DFT results

Q: What does PBEsol+DMFT give for HNiO2 [Pmn21]?
A: The largest lasting moment of a d shell in the paramagnet is 0.777 μB, the largest instantaneous moment of a d shell is 1.392 μB and the mass enhancement of the quasiparticles is 2.793.

Task: estimate the SCAN result for half-Heusler NiYSb (+0.8% biaxial strain in the (001) plane).
Answer: theoretical smallest direct gap 1.294 eV

Q: What does GGA-PBEsol give for IrMnSrAs2 [F222] (-0.8% uniaxial strain along [001])?
A: The net magnetic moment is 0.0 μB/atom.

In experiments on unstrained Au (Fm-3m), the volume is 16.88 Å³/atom (293 K, diffraction).
Q: What does GGA-PBEsol give for Au (-2.4% uniaxial strain along [110])?
A: The volume is 17 Å³/atom.

Q: What does PET-OMAD-S (machine-learned potential) give for AgZnTe2 [Cm]?
A: The volume is 29 Å³/atom.

Q: What does r²SCAN give for CuCoRu2W4 [Amm2] (+1% uniaxial strain along [001]) (remark: doubtful)?
A: The energy relative to the unstrained cell is 1.380 meV/atom.

Task: estimate the optPBE-vdW result for Co2Na5S4Br [I4mm].
Answer: largest spin moment on one atom 1.799 μB

Q: What does mBEEF give for ZnPd2CoSc4 [R-3m]?
A: The volume is 18 Å³/atom.

Q: What does GGA-PBEsol give for W5SiN6 [P3m1]?
A: The lowest optical phonon at the zone centre (negative if imaginary) is 36.12 cm⁻¹.

Task: estimate the r2SCAN+SOC result for PtNi3Rh4Ge4 [P-43m].
Answer: density of states within about 0.4 eV of the Fermi level 0.443 states/eV per atom

Task: estimate the PET-OMat-S (machine-learned potential) result for RuTaLiSi [F-43m].
Answer: formation energy -0.5 eV/atom

Task: estimate the r²SCAN result for Pb3STeSe [C2/m] (+2.4% biaxial strain in the (100) plane, other dimensions held) (remark: doubtful).
Answer: hole mass (harmonic mean over directions) 0.173 m_e

Task: estimate the r²SCAN result for Ir8Mn [I4/mmm].
Answer: density of states within about 0.2 eV of the Fermi level 0.789 states/eV per atom, spin polarisation near the Fermi level 3.44 %, shear modulus (Hill average) 210.9 GPa, Young's modulus (Hill average) 521.6 GPa, elastic constant C11 634.3 GPa and elastic constant C12 132.2 GPa

Q: What does HSE06+D3 give for CO2 [Pa-3] (remark: doubtful)?
A: The hole mass (harmonic mean over directions) is 5.133 m_e.

Measurements on Se (trigonal, P3121) find a hole mass of 1.4 m_e (density-of-states).
Task: estimate the r2SCAN+D3(BJ) result for rhombohedral Se [R-3] (remark: doubtful).
Answer: hole mass (harmonic mean over directions) 1.750 m_e

Q: What does GGA-PBEsol give for BiInCoNi3 [P-6m2]?
A: The bulk modulus is 156 GPa.

Q: What does r²SCAN give for Pb3GeS3Se [R3m] (on the lattice of Pb3SnS3Se)?
A: The mean distance to the nearest neighbour is 2.869 Å and the mean distance from the Ge site to its 6 nearest neighbours is 2.855 Å.

Q: What does SevenNet-0 (machine-learned potential) give for RuPdF6 [P-3]?
A: The transverse speed of sound in a polycrystal is 1.801 km/s and the elastic Debye temperature is 246.2 K.

Q: What does GGA-PBEsol give for Ag6RbCsTe4 [C2/m] (-1.6% uniaxial strain along [001])?
A: The theoretical smallest direct gap is 1.797 eV.

Task: estimate the r²SCAN result for NiReS4 [Cmmm].
Answer: density of states within about 0.2 eV of the Fermi level 0.640 states/eV per atom

Q: What does r2SCAN0 give for BeNa2GeO4 [I-4]?
A: The volume is 11 Å³/atom.

Task: estimate the LDA result for a sheet of ordered NbS1.5Te0.5 (-0.8% uniaxial strain along a shortest lattice vector).
Answer: theoretical band gap 0.0 eV

Task: estimate the GGA-PBEsol result for wolframite-type TaInO4 (-2% uniaxial strain along [100]).
Answer: static dielectric constant 18

Task: estimate the SevenNet-0 (machine-learned potential) result for YInTe2 [P4/mmm].
Answer: bulk modulus 45 GPa

Q: What does GGA-PBEsol give for Ga3Zn3Cu2 [R32] (on the lattice of Ag2Zn3Ga3)?
A: The density of states within about 0.2 eV of the Fermi level is 0.232 states/eV per atom.

Q: What does rVV10 give for C2H4Sb4 [Cc] (remark: without LO-TO splitting)?
A: The highest zone-center phonon frequency is 2945 cm-1.

Q: What does HSE06 give for titanite-type CaGe2O5 [C2/c]?
A: The theoretical smallest direct gap is 4.608 eV.

Q: What does MACE-MPA-0 (machine-learned potential) give for Cu2Ta [I4/mmm]?
A: The lowest optical phonon at the zone centre (negative if imaginary) is 108.6 cm⁻¹.

Q: What does GGA-PBEsol give for Ti2Fe [I4/mmm]?
A: The density of states within about 0.2 eV of the Fermi level is 1.176 states/eV per atom and the mean Fermi velocity is 2.497 10⁵ m/s.

Task: estimate the GGA-PBEsol result for Ni3Cu3V2 [Pmmm] (+2.4% uniaxial strain along [010]).
Answer: lattice constant a 3.403 Å, lattice constant b 3.686 Å, lattice constant c 7.401 Å, density 8.381 g/cm³, mean distance to the nearest neighbour 2.494 Å and shortest distance from Cu to its first shell of neighbours 2.504 Å

Task: estimate the GGA-PBEsol result for Pt3MnLa2As4 [P-4m2] (no spin).
Answer: theoretical band gap 0.0 eV

Experimentally, unstrained Al4CoU (P-62m) has a volume of 16.61 Å³/atom (293 K, diffraction).
Q: What does MACE-MPA-0 (machine-learned potential) give for Al4CoU [P-62m] (+3% uniaxial strain along [0001])?
A: The volume is 17 Å³/atom.